Q: What does DFT-PBE give for alpha-aluminum sulfide (+2% biaxial strain in the (0001) plane)?
A: The average volume per atom is 22.6 A^3/atom.

Q: What does rev-vdW-DF2 give for TiMoSeTe3 (P3m1)?
A: The lattice parameter along the a axis is 3.570 Å, the unit cell dimension c is 13.53 Å, the ρ_calc is 6.732 g cm⁻³ and the average nearest-neighbour interatomic distance is 2.684 Å.

Q: What does DFT-PBEsol give for orthorhombic Hf₂ZrTiO₈ (C222) (+0.5% biaxial strain in the (001) plane) (remark: doubtful)?
A: The directionally averaged hole effective mass (harmonic mean) is 2.795 m_0.

Q: What does DFT-PBEsol give for monoclinic Ga₄SiO₈ (C2/m)?
A: The mean bond length between the Si site and its 6 nearest neighbours is 1.832 Å.

Task: estimate the DFT-PBE result for orthorhombic In₅P₂As₃ (Imm2).
Answer: computed E_gap 0.00 eV
Measurements on In5P2As3 (alloy, F-43m) find a band gap of 0.79 eV (film, 77 K, photoluminescence).

Q: What does DFT-PBEsol give for orthorhombic dicalcium ruthenate (Ca₂RuO₄) (Cmce) (+1.5% uniaxial strain along [010])?
A: The average volume per atom is 12.2 A^3/atom.
Measurements on unstrained Ca2RuO4 (Pbca) find a volume of 12.69 Å³/atom (diffraction).

Q: What does SevenNet-0 (machine-learned potential) give for tetragonal AgTlI₂ (I4/mcm) (+1% biaxial strain in the (001) plane, other dimensions held) (remark: without LO-TO splitting)?
A: The ω_max(Γ) is 103 cm^-1.

Q: What does DFT-PBE give for Ag2In2Bi (P3m1)?
A: The D(E) averaged from about 0.2 eV below to about 0.2 eV above EF is 0.405 states/eV per atom.

Task: estimate the PET-OMat-S (machine-learned potential) result for cubic LiInAuSn (F4̄3m).
Answer: average volume per atom 21.1 A^3/atom

Q: What does DFT-r2SCAN give for MgCdZnO3 (P21) (+1.5% biaxial strain in the (001) plane)?
A: The CBM effective mass is 0.25 m_0.

Task: estimate the PBEsol+U result for a sheet of MnCl2.
Answer: VBM depth below vacuum 7.23 eV

Task: estimate the PET-OMat-S (machine-learned potential) result for trigonal BVC₂ (P3m1).
Answer: average volume per atom 9.1 A^3/atom

Q: What does DFT-PBEsol give for rock-salt lanthanum monosulfide (Fm3̄m) (-1% biaxial strain in the (001) plane)?
A: The D(E) averaged from about 0.2 eV below to about 0.2 eV above EF is 0.572 states/eV per atom and the average vF is 6.916 10⁵ m/s.

Q: What does DFT-PBE give for trigonal PbSbAsO₆ (P312)?
A: The lattice parameter along the a axis is 5.186 Å, the unit cell dimension c is 5.505 Å, the ρ_calc is 6.472 g cm⁻³, the average nearest-neighbour interatomic distance is 1.977 Å, the shortest Pb–neighbor distance in the first coordination shell is 2.588 Å and the maximum distance from Pb to its first-shell neighbors is 2.588 Å.

Q: What does DFT-PBEsol give for orthorhombic LiPdCu (Imma)?
A: The average volume per atom is 14.6 A^3/atom.

Task: estimate the GFN1-xTB (tight binding) result for rhombohedral In₃Al₂NP₄ (R3m).
Answer: average volume per atom 22.6 A^3/atom

Task: estimate the DFT-PBEsol result for cubic Cs3Sb (Fm-3m) (-1.2% uniaxial strain along [110]).
Answer: average volume per atom 46.1 A^3/atom

Task: estimate the PBE+D3(BJ) result for LiH2AlCO5 (Imma).
Answer: average volume per atom 9.2 A^3/atom

Task: estimate the DFT-r2SCAN result for orthorhombic PtGa₄ (Fmmm).
Answer: D(E) averaged from about 0.4 eV below to about 0.4 eV above EF 0.362 states/eV per atom

Task: estimate the PW91 result for an ultrathin sheet of gallium telluride (GaTe) (on the lattice of GaSe).
Answer: computed E_gap 0.68 eV

Q: What does MS2 give for aluminum arsenide (AlAs) (on the lattice of AlP)?
A: The directionally averaged hole effective mass (harmonic mean) is 0.308 m_0.

Q: What does DFT-PBE give for monoclinic Ca₂CdZnO₄ (Cm)?
A: The formation energy is -2.01 eV/atom.

Task: estimate the DFT-PBEsol result for tetragonal MoGeSi (I4mm) (+2% biaxial strain in the (001) plane).
Answer: ΔE vs. the undeformed cell 14.85 meV/atom and average in-plane stress (tensile positive) 8.281 GPa

Q: What does PET-MAD-S 1.6 (machine-learned potential) give for wurtzite CdS (P63mc) (+2% uniaxial strain along [11-20], other dimensions held)?
A: The ΔE vs. the undeformed cell is 2.559 meV/atom and the longitudinal stress in uniaxial tension (+) or compression (−) is 1.638 GPa.

Task: estimate the DFT-PBE result for monoclinic VCo₄Ni₃Al₁₈ (Cm).
Answer: largest atomic spin magnetic moment 0.000 μB

Task: estimate the WC result for PbSiGeC (R3m).
Answer: formation energy 0.61 eV/atom

Task: estimate the PET-OMat-S (machine-learned potential) result for rhombohedral SrAsFeMnO₆ (R3) (remark: not the ground state).
Answer: bulk modulus 94 GPa

Task: estimate the revPBE result for an ultrathin sheet of carbon (C) (+2% uniaxial strain in its plane, at right angles to a shortest lattice vector).
Answer: work function Φ 4.23 eV

Q: What does rigid-ion Morse (force field) give for orthorhombic SiGe₃O₈ (Pmm2)?
A: The energy difference ΔE with respect to the Immm ordered configuration is 0.419 meV/atom.

Task: estimate the DFT-PBEsol result for tetragonal ScGaN₂ (P4/mmm).
Answer: average volume per atom 10.5 A^3/atom

Task: estimate the DFT-PBEsol result for tetragonal NiCuAl₂ (P4/mmm) (on the lattice of RuCuAl2) (remark: doubtful).
Answer: average vF 9.758 10⁵ m/s

Q: What does DFT-PBE give for ZrSi3C2Ge2 (P3m1)?
A: The D(E) averaged from about 0.2 eV below to about 0.2 eV above EF is 0.300 states/eV per atom.